compound	space group	method	volume [Å³/atom]	expt.
NiSbAs	Pbca	r²SCAN	18.4	-
SnMnMg$_2$O$_6$	P-1	r2SCAN+U+rVV10	10.4	-
Fe$_8$O$_{15}$H$_6$	C2/m	r2SCAN+U+rVV10	9.6	-
AuGeNbO$_5$	P3	r²SCAN	11.9	-
Al$_6$B	Cmcm	r²SCAN	14.7	-
AlSi$_2$Bi	Pm	r2SCAN+rVV10	22.5	-
CoCr$_2$Sc	Imma	r²SCAN	14.3	-
rhombohedral perovskite AlBiO$_3$	-	r2SCAN+rVV10	11.0	-
Y2Be2[B2O6(OH)](OH)3	P21	r²SCAN	8.1	-
Bi2O3	I213	r2SCANh	23.6	Bi2O3 (P-421c): volume 16.88 Å³/atom (diffraction)
Ga$_2$GeSb	Pm	r2SCAN+rVV10	24.7	-
W2Be2C3	P63/mmc	r²SCAN	8.8	-
tribarium dinitride	R-3c	r²SCAN	26.5	-
ZnMg$_2$O$_3$	Cmc2$_1$	r²SCAN	11.8	-
PtNiS$_2$	P4$_2$/m	r2SCAN+rVV10	15.7	-
Rh$_3$F$_4$	R3	r²SCAN	12.2	-